DFT-PBEsol run on Bi1 O4 Sc1 (space group C2/c) finished: formation energy = -2.0 eV atom⁻¹
SevenNet-l3i5 (machine-learned potential) run on NaHF2 (space group Pnnm) finished: V/N = 12 Å3/atom; vs lab value: NaHF2 (R-3m): volume 11.98 Å³/atom (diffraction)
DFT-HSE06 run on GaGe2SbSe5 (space group P3m1) finished: D(E) averaged from about 0.2 eV below to about 0.2 eV above EF = 0.177 states/eV per atom
PET-OMAD-S (machine-learned potential) run on K1 Li1 Mg1 Te2 (space group I-4m2) finished: C44 = 2.64 GPa, polycrystalline Poisson's ratio ν (Hill average) = 0.332
WC run on SrAgZn2Ga (space group Imm2), on the lattice of SrMgZn2Ga finished: D(E) averaged from about 0.2 eV below to about 0.2 eV above EF = 0.526 states/eV per atom
DFT-PBEsol run on Bi1 O6 Sb1 Sr1 (space group P312) finished: V/N = 15 Å3/atom
DFT-r2SCAN run on PbSn4S5 (space group R-3m) finished: unit-cell edge length a = 4.132 angstrom, unit-cell parameter c = 50.63 angstrom, ρ = 5.605 g/cm³, mean nearest-neighbor separation = 2.914 angstrom; vs lab value: PbSn4S5 (montesite): density 5.66 g/cm³ (natural, massive; species status uncertain)
DFT-PBEsol run on yttrium niobate (YNbO₄) (space group I4₁/amd), sheared by +4.5% between the [100] and [001] axes finished: strain energy = 2.744 meV atom⁻¹, shear stress component = 1.342 GPa
AM05 run on L10 AuCu (space group P4/mmm) finished: V/N = 14 Å3/atom; vs lab value: volume 14.39 Å³/atom (diffraction)
DFT-PBEsol run on Be1 Cl5 Cs1 Mg1 (space group P1) finished: formation energy = -1.8 eV atom⁻¹
AM05 run on Cd1 Mg2 Te4 Zn1 (space group Pm) finished: V/N = 33 Å3/atom
DFT-HSE06 run on Ag1 S3 Sc1 Sr1 (space group Cmcm), constrained to the SrScAgSe₃ lattice finished: calculated lowest direct band-gap energy E_dir = 2.594 eV